DFT (LDA) predicts that a sheet of PbFI (space group P4/nmm) (2 layers) has an ionization potential of 6.60 eV.

MACE-MPA-0+D3(BJ) (machine-learned potential) predicts that a neutral Se_i center in MgAl2S2Se2 (space group I41md, tetragonal) (28-atom cell, from the pure elements) has a formation energy of 1.97 eV.

DFT-PBEsol predicts that the (11-20) face of Ga3P2As (space group P3m1, trigonal) (7.8 Å film) has an ionization potential of 5.21 eV.

WC predicts that a Mn_Mo center in VMoO2 (space group P-3m1, trigonal) (25% Mn) has a density of states within about 0.4 eV of the Fermi level of 0.595 states/eV per atom, a spin polarisation near the Fermi level of 4.43 %, a net spin moment of the cell of 3.257 μB and a largest spin moment on one atom of 3.162 μB.

DFT (LDA) gives AlNbTe4 (space group P2/m) a density of states within about 0.2 eV of the Fermi level of 0.422 states/eV per atom.

DFT-HSE06 predicts that a sheet of Tl2O (space group R-3m) (4 layers) has a calculated smallest direct gap of 1.214 eV.

DFT-r2SCAN predicts that HfSiSe (space group P4/nmm, tetragonal) has a lattice constant a of 3.605 Å, a lattice constant c of 8.332 Å, a density of 8.759 g/cm³, a mean distance to the nearest neighbour of 2.679 Å and a shortest distance between two atoms of 2.549 Å. In the lab, it shows a = 3.63, c = 8.32 Å (tetragonal) and a density of 8.65 g/cm³ (tetragonal, X-ray density).

DFT-PBE gives a Hg_Li center in ferroelectric LiTaO3 (1 in 8) a net spin moment of the cell of 0.997 μB and a largest spin moment on one atom of 0.400 μB.

DFT-PBE gives a Bi_Pd center (site 2 of 3) in PdSe (space group P42/m, tetragonal) (1 in 16) (remark: doubtful: the average over energy may be far from the value at the Fermi level itself, and can even change the other way) a density of states within about 0.4 eV of the Fermi level of 0.263 states/eV per atom.

vdW-DF-cx predicts that a neutral Al_In center in Cu2InAlO4 (space group R-3m, rhombohedral) (32-atom cell, from the pure elements) (remark: doubtful: it includes the strain energy of another functional's geometry) has a formation energy of -4.58 eV.

PET-OMAD-S (machine-learned potential) predicts that the (0 1 0) face of Ta3CN2 (space group Amm2, orthorhombic) (13.8 Å film) has a surface energy of 3.18 J/m2.

DFT-PBE gives BaSrNiWO6 (space group F-43m, cubic) (remark: doubtful: the cell and its end members may not have kept one structure) an energy of mixing from Ba2NiWO6 and Sr2NiWO6 in the Fm-3m structure of 7.979 meV/atom.

DFT (LDA) gives Li4Cd2SiGeO8 (space group C2, monoclinic) (remark: doubtful: it includes the strain energy of another functional's geometry) a formation energy of -2.19 eV/atom.

DFT-PBEsol gives the (0001) surface of A-type Lu2O3 (space group P-3m1) (17.2 Å film) a surface energy of 0.87 J/m2.

DFT-PBEsol gives SiGe7 (space group P-43m, cubic) a volume of 22.6 Å³/atom.

WC predicts that the (11-20) face of HfZr (space group P-6m2, hexagonal) (7.9 Å film) (remark: doubtful) has a density of states within about 0.2 eV of the Fermi level of 0.918 states/eV per atom.

DFT-PBEsol gives beta-Co a lattice constant a of 3.470 Å, a density of 9.371 g/cm³, a mean distance to the nearest neighbour of 2.453 Å and a shortest distance between two atoms of 2.453 Å. As measured, it has a = 3.544 Å (β, fcc, 298 K) and a density of 8.8 g/cm³ (fcc, 298 K).

DFT-PBE predicts that CaFCl (space group P63/mmc, hexagonal) has a formation energy of -3.12 eV/atom.

DFT-PBE predicts that a neutral O vacancy (site 1 of 4) in Ba2LaCu2TlO7 (space group Pmm2) (26-atom cell) has a density of states within about 0.4 eV of the Fermi level of 0.125 states/eV per atom.

DFT (LDA) gives a sheet of SnGeSe2 (space group Pmc21) (2 layers) (remark: doubtful) an electron affinity of 3.61 eV.

DFT-r2SCAN gives Lu2Zn17 (space group R-3m, rhombohedral) a volume of 15.1 Å³/atom. Experiment gives it a volume of 15.85 Å³/atom (diffraction).

rev-vdW-DF2 gives the (100) surface of Si3CGe2 (space group I-4m2) (7.2 Å film) a work function of 4.86 eV.

PBE+D3(BJ) predicts that AlGaS3 (space group R3c, rhombohedral) has a hole mass (harmonic mean over directions) of 0.619 m_e.

PET-OMAD-S (machine-learned potential) predicts that HfTa2C3 (space group I4/mmm, tetragonal) has a shear modulus (Hill average) of 163.1 GPa, a Young's modulus (Hill average) of 410.0 GPa, an elastic constant C11 of 487.3 GPa, an elastic constant C12 of 246.6 GPa, an elastic constant C13 of 105.2 GPa and an elastic constant C33 of 639.1 GPa.

HSE06@PBE gives the (11-20) face of Ag2ClBr (space group R-3m, rhombohedral) (7.9 Å film) an ionization potential of 6.68 eV.

DFT (LDA) gives the (1 1 0) face of TiCoCuAl (space group Pmm2, orthorhombic) (6.5 Å film) a density of states within about 0.2 eV of the Fermi level of 0.958 states/eV per atom.

DFT (LDA) predicts that Zr3N2 (space group R-3c, rhombohedral) has a density of states within about 0.2 eV of the Fermi level of 0.411 states/eV per atom.

PBE+D3(BJ) gives a neutral N_i center in Bi3Se4 (space group R-3m, rhombohedral) (28-atom cell, Bi-rich) a formation energy of 2.26 eV.

DFT-r2SCAN gives Ga3Al2NP4 (space group R3m, rhombohedral) a formation energy of -0.52 eV/atom.

DFT (LDA) gives TiVSi4 (space group P21/m, monoclinic) a formation energy of -0.48 eV/atom.

PET-MAD-S 1.6 (machine-learned potential) gives HfZrTiN3 (space group P3m1) a shear modulus (Hill average) of 140.4 GPa, a Young's modulus (Hill average) of 347.4 GPa, an elastic constant C11 of 390.5 GPa, an elastic constant C12 of 111.0 GPa, an elastic constant C13 of 153.4 GPa and an elastic constant C33 of 370.9 GPa.

WC gives the (11-20) face of hexagonal YSi2 (6.1 Å film) a density of states within about 0.2 eV of the Fermi level of 0.376 states/eV per atom.